r2SCAN+rVV10 run on tetragonal gallium bismuth telluride GaBi2Te in No. 123, (110) surface plane finished: surface energy = 0.35 J/m²
PBE0 run on PbZrO4 in P2/c finished: formation energy = -2.16 eV per atom
DD-RSH-CAM run on triclinic Li2C6N9H2Cl in No. 1 finished: theoretical band gap = 5.11 eV
HSEsol run on monoclinic Ag2HgSiTe2Se2 in No. 5 finished: net magnetic moment = 0.00 μB per atom
r2SCAN run on monoclinic zinc molybdenum oxide Zn3Mo2O9 in No. 11, (101) surface plane finished: ionization potential = 6.92 eV
r2SCAN+D4 run on rhombohedral bismuth(III) telluride finished: bulk modulus = 27 GPa [measured: bulk modulus = 28.1 GPa (powder, equation-of-state fit below 3.2 GPa)]
HSE06 run on orthorhombic SrAg2SiS4 in No. 23 finished: theoretical band gap = 1.72 eV [measured: SrAg2SiS4 (tetragonal, I-42m): band gap = 2.08 eV]
Boltzmann equation in r2SCAN run on cubic calcium yttrium oxide CaY2O4 in No. 227 finished: share of the lattice thermal conductivity that is tunnelling between modes at 300 K by the Boltzmann equation in r2SCAN = 2.74 %, ratio of the best direction's lattice thermal conductivity to the worst's at 300 K by the Boltzmann equation in r2SCAN = 1.00, lattice thermal conductivity in its worst direction at 300 K by the Boltzmann equation in r2SCAN = 16.61 W/(m K), mean width of the phonons, as a share of their frequency, in r2SCAN at 300 K = 1.3 %, mean lattice thermal conductivity at 300 K by the Boltzmann equation in r2SCAN = 16.61 W/(m K)